DFT results

MACE-MPA-0 (machine-learned potential) predicts that monoclinic Ca2PdSn3 (Cm, No. 8) has an atomic volume of 25.9 Å³/atom.
GGA-PBEsol gives tetragonal LuRu3Ta2 (P4/mmm, No. 123) an incompressibility of 208 GPa.
HSE predicts that NaHgSbSe4 (I-4) (remark: doubtful) has a direction-averaged hole mass m_h (harmonic mean) of 1.346 m_0.
r²SCAN gives tetragonal PbS5Sr4 (I4/mmm, No. 139) a lowest zone-centre optic mode frequency (negative when imaginary) of 10.99 cm^-1, a relative permittivity ε_r (electronic contribution, averaged over directions) of 5.660 and a polarization-averaged long-wavelength refractive index of 2.379.
GGA-PBEsol gives ScCN2F (Cmcm) (remark: without LO-TO splitting) a highest-frequency Γ mode without LO–TO splitting of 2102 cm^-1.
r²SCAN+SOC gives monoclinic Mo2Ni6Ru3W (C2/m, No. 12) an atomic volume of 12.4 Å³/atom.
When unstrained In2Pt (Fm-3m) is measured, the volume is 21.48 Å³/atom (diffraction). PET-OMAD-S (machine-learned potential) gives fluorite-type In2Pt (under biaxial strain of -1.2% in the (111) plane) an atomic volume of 21.4 Å³/atom.
LDA (VWN) predicts that tetragonal ordered AlSb0.5As0.5 (P-4m2, No. 115) (1/1 superlattice) has an electron effective mass m* of 0.11 m_0.
r²SCAN predicts that B2 HfRh has a density of states within about 0.2 eV of the Fermi energy of 0.855 states/eV per atom and an avg. Fermi velocity v_F of 5.828 10⁵ m/s.
PET-MAD-S 1.6 (machine-learned potential) predicts that Sc3MgAg2 (P4/mmm) has a C44 of 44.48 GPa, a Poisson's ratio (Voigt–Reuss–Hill average) of 0.295, a polycrystalline P-wave velocity of 4.580 km/s, a polycrystalline shear wave velocity of 2.469 km/s and a θ_D^el of 297.4 K.
MS0 predicts that orthorhombic ordered Hg0.5Mg0.5S0.25Te0.5Se0.25 (Amm2, No. 38) has a direction-averaged hole mass m_h (harmonic mean) of 0.219 m_0.
r²SCAN predicts that monoclinic Ba5S2Se4Sr (C2/m, No. 12) has a D_calc of 4.617 g/cm^3, a ⟨d_NN⟩ of 3.200 Å, a lattice parameter along the a axis of 7.990 Å, a b lattice parameter of 13.82 Å, a cell length c of 7.987 Å and an angle β between the conventional lattice vectors a and c of 109.7 degrees.
r²SCAN predicts that tetragonal AgInSe4Zn2 (I-42m, No. 121) (under biaxial strain of -1.5% in the (001) plane) has an atomic volume of 25.0 Å³/atom.
HSE predicts that triclinic Ba2Ni2O7SSr4 (P-1, No. 2) has an atomic volume of 18.4 Å³/atom.
HSE predicts that triclinic AuLu3O6 (P-1, No. 2) (at the lattice parameters of Lu3CuO6) has a ⟨d_NN⟩ of 2.048 Å and a ⟨d_NN⟩ (Au site, 4-fold coordination) of 1.961 Å.
r²SCAN+SOC gives Ta2NbWMo2 (Cmmm) an atomic volume of 16.7 Å³/atom.
r²SCAN predicts that monoclinic CuSn (P2/m, No. 10) (remark: doubtful: it relaxed to a cell whose proportions differ from the given one's by over 8%) has a density of states within about 0.4 eV of the Fermi energy of 0.376 states/eV per atom.
r²SCAN predicts that RuPt (P-3m1) (on the lattice of RuNi) has a ⟨d_NN⟩ of 2.481 Å and a ⟨d_NN⟩ (Pt site, 12-fold coordination) of 2.611 Å.
PET-MAD-S 1.6 (machine-learned potential) gives HgInPS (R3m) a formation energy from the elements of -0.35 eV atom⁻¹.
LDA gives orthorhombic ordered Ge0.5Si0.5O2 (Cmmm, No. 65) a calculated lowest direct bandgap of 2.965 eV.
GGA-PBEsol predicts that ZnAsSe (P-3m1) has a calculated band-gap energy of 0.00 eV.
r²SCAN gives orthorhombic B2NP (Pmc21, No. 26) an atomic volume of 8.7 Å³/atom.
r²SCAN predicts that monoclinic ordered Cs0.4Li0.6At (C2/m, No. 12) has an atomic volume of 42.8 Å³/atom.
r²SCAN gives rhombohedral ordered Ba0.5Sr0.5HfO3 (R3, No. 146) a formation energy from the elements of -3.54 eV atom⁻¹.